DFT results

According to DFT (PBEsol), CuAu-type NbIr has an E$_{f}$ of -0.55 eV per atom.
According to DFT (PBE), tetragonal Ca$_{2}$ZnN$_{2}$ (I4/mmm, no. 139) (ε$_{biax}$ = +0.8% in the (001) plane) has a strain energy E$_{s}$ of 0.799 meV per atom, an average in-plane stress (tensile positive) of 1.234 GPa and a hole effective mass m$_{h}$* harmonically averaged over directions of 0.760 m₀.
At the AM05 level, tetragonal MoRuNiAl (P4mm, no. 99) shows an E$_{f}$ of -0.30 eV per atom.
According to DFT (r2SCAN), WTiN (R3m) has an average volume per atom of 12.1 Å^3/atom.
At the DFT (PBEsol) level, K4BeAs2 (R-3m) shows a lowest Γ-point phonon frequency excluding acoustic modes (imaginary reported as negative) of 40.10 1/cm, an orientation-averaged phonon thermal conductivity at 300 K of 1.097 W/(m K), a κ$_{L}$ (⊥ c, 300 K) of 1.167 W/(m K), a c-axis lattice thermal conductivity at 300 K of 0.958 W/(m K) and an isotropic average of the lattice thermal conductivity tensor at 300 K in the absence of isotopic disorder of 1.099 W/(m K).
At the DFT (r2SCAN) level, rock-salt ScS shows a density of electronic states g(E) within roughly 0.2 eV on either side of the Fermi level of 0.515 states/eV per atom, a Fermi velocity averaged over the Fermi surface of 7.507 10⁵ m/s, an orientationally averaged unscreened plasma frequency of 6.682 eV and a ρ × λ (directional average) of 8.688 10⁻¹⁶ Ω m².
At the DFT (PBEsol) level, ilmenite-type MgGeO$_{3}$ (R$\bar{3}$, no. 148) (at 8 gigapascals) shows a bulk modulus of 214 GPa. In experiments on MgGeO3 (ilmenite, R-3) at ambient pressure, the bulk modulus is 195 GPa.
According to DFT (r2SCAN), rhombohedral NaN$_{3}$ (R$\bar{3}$m, no. 166) (at 7.5 gigapascals) has a relative change in volume ΔV/V$_{0}$ of -16.42 %.